CeMg (Pm-3m, cubic), +2.4% strain along the [001] axis, no transverse cell relaxation by GGA-PBEsol (remark: without LO-TO splitting) -> highest zone-center phonon 220 cm⁻¹
TaMo3 (P4/mmm) by GGA-PBEsol -> density of states within about 0.2 eV of the Fermi level 0.490 states/eV per atom, Drude plasma energy (mean over directions) 7.782 eV, Drude plasma energy (in the basal plane) 7.772 eV, resistivity times mean free path, ρλ (mean over directions) 7.210 10⁻¹⁶ Ω m², resistivity times mean free path, ρλ (in the basal plane) 7.217 10⁻¹⁶ Ω m², resistivity times mean free path, ρλ (along c) 7.197 10⁻¹⁶ Ω m²
NbMo2WSe8 (Pmm2, orthorhombic), +0.75% biaxial strain parallel to (010) by r2SCAN+D3(BJ) -> volume 21.0 Å³ per atom
ordered Cs1.5Na1.5OBr (Fmmm, orthorhombic) by GGA-PBE -> formation energy -1.32 eV per atom
Al3PAs2 (P3m1, trigonal) by GFN1-xTB (tight binding) -> volume 21.5 Å³ per atom
FeCo2Pd (Pmmm, orthorhombic) by PET-OMat-S (machine-learned potential) -> bulk modulus 147 GPa
ordered Hf0.25Zr0.25Ti0.5O2 (I-4m2, tetragonal) by GGA-PBE (remark: doubtful: it includes the strain energy of another functional's geometry) -> formation energy -3.19 eV per atom
ZrRuN2 (R-3m, rhombohedral), uniaxial [11-20] strain of -3% by GGA-PBEsol -> lattice constant c 13.39 Å, density 8.955 g/cm³, mean distance to the nearest neighbour 2.153 Å, shortest distance from Ru to its first shell of neighbours 2.129 Å, longest distance from Ru to its first shell of neighbours 2.153 Å, mean transverse strain 0.936 %
Pb3ZrSn2O9 (P4mm) by rev-vdW-DF2 -> formation energy -1.94 eV per atom
Li2GeTeO6 (R3), +2% biaxial strain in the (0001) plane, other dimensions held by LAK -> hole mass (harmonic mean over directions) 2.421 m_e, energy relative to the unstrained cell 7.785 meV/atom, mean in-plane stress, positive in tension 6.789 GPa
β-Co by SevenNet-l3i5 (machine-learned potential) -> shear modulus (Hill average) 63.02 GPa, Young's modulus (Hill average) 156.1 GPa, elastic constant C11 131.9 GPa, elastic constant C12 83.32 GPa, elastic constant C44 116.8 GPa; vs lab value: Young's modulus 199.7 GPa (β (fcc), 298 K), C11 225 GPa (298 K), C12 160 GPa (298 K), C44 92 GPa (298 K); Co (P63/mmc): shear modulus 76.532 GPa
CuGaAsCl, sheet by LDA (remark: doubtful) -> work function 4.47 eV
Zr3W2Si3 (P6_3/mcm, hexagonal) by GGA-PBEsol -> formation energy -0.71 eV per atom
ordered Ge0.125Si0.875 (Amm2, orthorhombic), +0.5% biaxial strain parallel to (100) by PBE0 -> computed smallest direct gap 1.930 eV
HfNb2N3 (P2/m, monoclinic) by rev-vdW-DF2 (remark: doubtful: it includes the strain energy of another functional's geometry) -> formation energy -1.44 eV per atom
TiTaAl2 (I4/mmm, tetragonal) by PET-OMat-S (machine-learned potential) -> lowest optical phonon at the zone centre (negative if imaginary) 112.5 cm⁻¹
cubic MoC (Fm-3m, cubic) by GGA-PBEsol -> bulk modulus 362 GPa
ordered W0.25Mo0.75Se2 (P-6m2, hexagonal) by rVV10 -> bulk modulus 50 GPa
RhCoAl2 (P4/mmm, tetragonal) by GGA-PBE -> bulk modulus 186 GPa
2H-SiC, +1% biaxial strain parallel to (11-20) by HSE06@PBE -> computed band gap 3.14 eV; vs lab value: unstrained SiC (2H, P63mc): band gap 3.2 eV
ordered Si0.75Sn0.25 (Fm-3m, cubic) by PET-MAD-S 1.6 (machine-learned potential) -> volume 17.7 Å³ per atom
Zr5C2N3 (I4/mmm, tetragonal) by MACE-MPA-0 (machine-learned potential) (remark: without LO-TO splitting) -> highest zone-center phonon 533 cm⁻¹
hexagonal CsCdBr3, uniaxial [11-20] strain of -1% by GGA-PBE -> mean transverse strain 0.226 %
WMoTa2S8 (P3m1) by LDA -> density of states within about 0.4 eV of the Fermi level 0.320 states/eV per atom
NiCu4Zn5 (P4/mmm), +1.6% biaxial strain in the (001) plane by GGA-PBE -> volume 12.9 Å³ per atom
GaBAsBi (R3m, rhombohedral) by r²SCAN (remark: doubtful) -> mean Fermi velocity 9.269 10⁵ m/s
SnCdSe2 (P4mm, tetragonal) by LDA (VWN) -> density of states within about 0.2 eV of the Fermi level 0.232 states/eV per atom, mean Fermi velocity 4.442 10⁵ m/s
TaTiC (P3m1, trigonal) by LDA -> density of states within about 0.2 eV of the Fermi level 0.969 states/eV per atom, mean Fermi velocity 2.701 10⁵ m/s
ordered W0.25Mo0.75S2 (Imm2, orthorhombic), +0.5% biaxial strain parallel to (010) by GFN1-xTB (tight binding) (remark: doubtful: it relaxed to a cell whose proportions differ from the given one's by over 8%) -> hole mass (harmonic mean over directions) 0.916 m_e, energy relative to the unstrained cell 0.549 meV/atom, mean in-plane stress, positive in tension 0.983 GPa
Ti3SSe5, two-dimensional crystal, cell parameters taken from Mo3SSe5 by GGA-PBE -> mean distance to the nearest neighbour 2.473 Å, height between the outermost atoms 3.476 Å, mean distance from the Ti site to its 6 nearest neighbours 2.519 Å
La2Pd2Bi (P4/mbm, tetragonal) by GGA-PBEsol (remark: without LO-TO splitting) -> highest zone-center phonon 154 cm⁻¹
delafossite PdCoO2, +2% biaxial strain in (0001), no Poisson relaxation by LDA -> mean distance to the nearest neighbour 1.912 Å, shortest distance from Co to its first shell of neighbours 1.889 Å, longest distance from Co to its first shell of neighbours 1.889 Å